| Compound | Symmetry | System | Functional | Remark | Highest-frequency Γ mode without LO–TO splitting [cm-1] | experiment |
|---|---|---|---|---|---|---|
| rhombohedral ZrTa3O6 | R-3, rhombohedral | - | MACE-MPA-0 (machine-learned potential) | without LO-TO splitting | 680 | - |
| tetragonal BaPbCoGe2 | I4mm, tetragonal | - | SevenNet-l3i5 (machine-learned potential) | without LO-TO splitting | 183 | - |
| tetragonal RuCo8 | I4/mmm, tetragonal | - | MACE-MPA-0 (machine-learned potential) | without LO-TO splitting | 226 | - |
| LiAlSiS4 | I-4 | - | PET-OMAD-S (machine-learned potential) | without LO-TO splitting | 524 | - |
| In7AlN4P4 | P3m1 | - | PET-OMat-S (machine-learned potential) | without LO-TO splitting | 511 | - |
| monoclinic In2GaAlO6 | Cm, monoclinic | - | DFT-PBEsol | without LO-TO splitting | 741 | - |
| tetragonal Rb2HgSnSe4 | I-42m, tetragonal | - | SevenNet-l3i5 (machine-learned potential) | without LO-TO splitting | 211 | - |
| Co5Cu4 | I4/mmm | - | PET-OMat-S (machine-learned potential) | without LO-TO splitting | 250 | - |
| cubic NaAg2AlCl6 | Fm-3m, cubic | - | PET-MAD-S 1.6 (machine-learned potential) | without LO-TO splitting | 381 | - |
| BaAl2TiO6 | R-3 | - | MACE-MPA-0+D3(BJ) (machine-learned potential) | without LO-TO splitting | 644 | - |
| L12 TiAl3 | Pm-3m, cubic | uniaxial strain ε = -1% along [110] | DFT-r2SCAN | without LO-TO splitting | 369 | - |
| monoclinic Cr5Al | C2/m, monoclinic | - | PET-OMat-S (machine-learned potential) | without LO-TO splitting | 396 | - |
| MnCo2Pd9 | P4/mmm | - | DFT-PBEsol | without LO-TO splitting | 233 | - |
| tetragonal LiSr2AuO4 | P4/mmm, tetragonal | - | vdW-DF2 | without LO-TO splitting | 550 | - |
| CaVAsO6 | P312 | - | PET-MAD-S 1.6 (machine-learned potential) | without LO-TO splitting | 727 | - |
| orthorhombic WMoTe4 | Amm2, orthorhombic | - | rev-vdW-DF2 | without LO-TO splitting | 274 | - |
| monoclinic NbRu4Mo | C2/m, monoclinic | - | MACE-MPA-0 (machine-learned potential) | without LO-TO splitting | 208 | - |
| monoclinic BaMg2Si2O7 | C2/c, monoclinic | (001) biaxial strain, ε = +1.5% | DFT-HSE06 | without LO-TO splitting | 1053 | - |
| rhombohedral MgPb4S4Se | R3m, rhombohedral | - | PET-OMAD-S (machine-learned potential) | without LO-TO splitting | 277 | - |
| orthorhombic C2N2Se3 | Pnma, orthorhombic | - | DFT (LDA) | without LO-TO splitting | 2135 | highest zone-centre phonon = 2130 cm⁻¹ (powder, ATR FT-IR) |
| hexagonal CrAs2 | P-6m2, hexagonal | - | vdW-DF3-opt1 | without LO-TO splitting | 339 | - |
| tetragonal Na2CaSiSe4 | I-42m, tetragonal | - | DFT-PBEsol | without LO-TO splitting | 407 | - |
| Rh3Cu2 | R-3m | - | DFT-PBEsol | without LO-TO splitting | 262 | - |
| triclinic Pt2NiPdSe8 | P-1, triclinic | - | rVV10 | without LO-TO splitting | 231 | - |